Simulation summary

In experiments on CdZn3Se4 (alloy, F-43m), the band gap is 2.46 eV (film, 15 K, photoluminescence).
Task: estimate the r2SCAN result for CdZn3Se4 (Amm2).
Answer: calculated Eg^dir 1.356 eV

Task: estimate the LDA result for CsCaI2Br (Pmmm).
Answer: calculated Eg^dir 3.377 eV

Q: What does LAK give for Y2GaSc2N5 (I4/mmm, No. 139) (+0.5% uniaxial strain along [100])?
A: The calculated Eg^dir is 0.929 eV.

Q: What does PBE0@PBE give for Al5In3N8 (P3m1, No. 156) (+4.5% uniaxial strain along [0001], other dimensions held)?
A: The calculated Eg^dir is 1.798 eV.